First-principles data

According to GGA-PBE, WAu (Pm-3m) has a mean atomic volume of 17.0 Å3/atom. According to GGA-PBEsol, Mn2Co3Ni3 (P-4m2) (+2% uniaxial strain along [001], other dimensions held) has a theoretical band gap Eg of 0.00 eV. According to PET-OMat-S (machine-learned potential), a sheet of Hf2TiS6 (+1.5% biaxial strain in its plane) has a strain-induced change in total energy of 4.720 meV per atom and an average in-plane stress (tensile positive) of 1.320 N/m. According to PET-OMat-S (machine-learned potential), Ga5AlPAs5 (Pm) has a bulk modulus of 64 GPa. At the rigid-ion Morse (force field) level, alpha-lithium aluminium oxide (+0.5% uniaxial strain along [0001]) shows a lowest optical-branch frequency at the BZ center (negative for an imaginary mode) of 290.8 cm-1. At the GGA-PBE level, HgSiSb2 (R3m) (at 4.5 GPa) shows a mean atomic volume of 29.5 Å3/atom. According to PW91, corundum-type dititanium trioxide (R-3c) (+2% biaxial strain in the (10-10) plane) has a mean atomic volume of 10.7 Å3/atom. Experiment gives unstrained Ti2O3 (R-3c) a volume of 10.44 Å³/atom (diffraction). According to r²SCAN, Ba3ZrTi2O9 (Amm2) (-1% biaxial strain in the (001) plane) has an electron band mass of 0.70 m₀. At the MACE-MPA-0 (machine-learned potential) level, Cd2InVO6 (C2/m) (-1% uniaxial strain along [001]) shows a mean atomic volume of 12.1 Å3/atom. At the GGA-PBE level, Ga3Al3NAs5 (Pmm2) shows a formation energy per atom of -0.29 eV per atom. At the GGA-PBEsol level, HgBa2Ca2Fe3O8 (P4/mmm) shows a formation energy per atom of -1.95 eV per atom. According to GGA-PBEsol, LiMg2 (P63/mmc) has a bulk modulus of 29 GPa. At the GGA-PBEsol level, HfTiSi2O8 (Immm) shows an electron band mass of 0.80 m₀. According to GGA-PBE, Pt2CuAl (P4/mmm) (-0.5% biaxial strain in the (100) plane) has an electronic density of states near the Fermi level (within about 0.2 eV) of 0.194 states/eV per atom, an average vF of 5.969 10⁵ m/s, a strain-induced change in total energy of 0.658 meV per atom and an average in-plane stress (tensile positive) of -1.457 GPa. At the r²SCAN level, Pt2Mo-type VNi2 (Immm) shows a mean atomic volume of 11.1 Å3/atom. In experiments on it, the volume is 11.57 Å³/atom (diffraction). At the rev-vdW-DF2 level, Ag2HfWS6 (R3) (remark: doubtful: the gap is so narrow that the bands may be inverted) shows a direction-averaged hole mass mh (harmonic mean) of 0.753 m₀. At the PET-OMat-S (machine-learned potential) level, Be3PbS2Se2 (R3m) (remark: without LO-TO splitting) shows a highest optical phonon frequency at Γ of 531 cm-1. At the GGA-PBEsol level, Sr3Ca3Au2Hg2 (Amm2) (+2% biaxial strain in the (001) plane, other dimensions held) shows a strain-induced change in total energy of 5.839 meV per atom and an average in-plane stress (tensile positive) of 1.534 GPa. According to GGA-PBEsol, Y2Sc2AlN5 (Cm) (-3.6% uniaxial strain along [100], other dimensions held) (remark: doubtful: the gap is so narrow that the bands may be inverted) has a direction-averaged hole mass mh (harmonic mean) of 0.472 m₀. According to GGA-PBEsol, ordered Hf0.8Ti0.2N (C2/m) has a formation energy per atom of -1.96 eV per atom. According to PET-OMat-S (machine-learned potential), Ti3Se4 (C2/m) has a formation energy per atom of -1.18 eV per atom. According to rigid-ion Morse (force field), Ba2SrTi3O9 (Pm) (-0.8% biaxial strain in the (001) plane) (remark: doubtful) has a mean atomic volume of 12.5 Å3/atom. At the GGA-PBE level, NbMoRuCo (Pmmm) (+1.2% biaxial strain in the (001) plane) shows a maximum first-shell Co–neighbour separation r_max of 2.779 angstrom and a perpendicular strain ε⊥ along the (001) normal of -1.734 %. At the GGA-PBEsol level, a 2D sheet of ordered InSe0.5S0.5 shows an a of 3.908 angstrom, an average distance from each atom to its closest neighbor of 2.575 angstrom and a thickness d from the bottommost to the topmost atom of 5.246 angstrom. According to PET-OMAD-S (machine-learned potential), silver orthovanadate (Ag3VO4) (P-1) (+3% biaxial strain in the (001) plane) has a mean atomic volume of 14.4 Å3/atom. When unstrained Ag3VO4 (C2/c) is measured, the volume is 14.58 Å³/atom (100 K, diffraction). At the Tersoff (force field) level, ordered Ge0.25Si0.75 (P-6m2) (+0.75% biaxial strain in the (11-20) plane) (remark: without LO-TO splitting) shows a highest optical phonon frequency at Γ of 517 cm-1. Experiment gives Ge0.25Si0.75 (diamond-type random alloy, Fd-3m) a highest zone-centre phonon of 502 cm⁻¹ (film, 300 K, Raman scattering). According to GFN1-xTB (tight binding), ZrPtS2Se2 (Pm) (remark: doubtful: it relaxed to a cell whose proportions differ from the given one's by over 8%) has a theoretical band gap Eg of 0.28 eV. At the r2SCAN+rVV10 level, CaF2 (Fm-3m) shows a mean atomic volume of 13.3 Å3/atom. Experimentally, it has a volume of 13.58 Å³/atom (diffraction). According to GGA-PBE, Ga4P3As (Amm2) has a formation energy per atom of -0.40 eV per atom. At the MACE-MPA-0+D3(BJ) (machine-learned potential) level, ordered Bi2S1.5Te1.5 (P2/m) shows a lowest optical-branch frequency at the BZ center (negative for an imaginary mode) of 33.58 cm-1. According to HSE06@PBE, KLaSn2O6 (I-42m) (-2.25% biaxial strain in the (001) plane) has a theoretical minimum direct band gap of 3.710 eV. At the GGA-PBE level, YIn3N4 (Cmmm) (+0.75% biaxial strain in the (100) plane) shows a strain-induced change in total energy of 1.397 meV per atom and an average in-plane stress (tensile positive) of 2.360 GPa.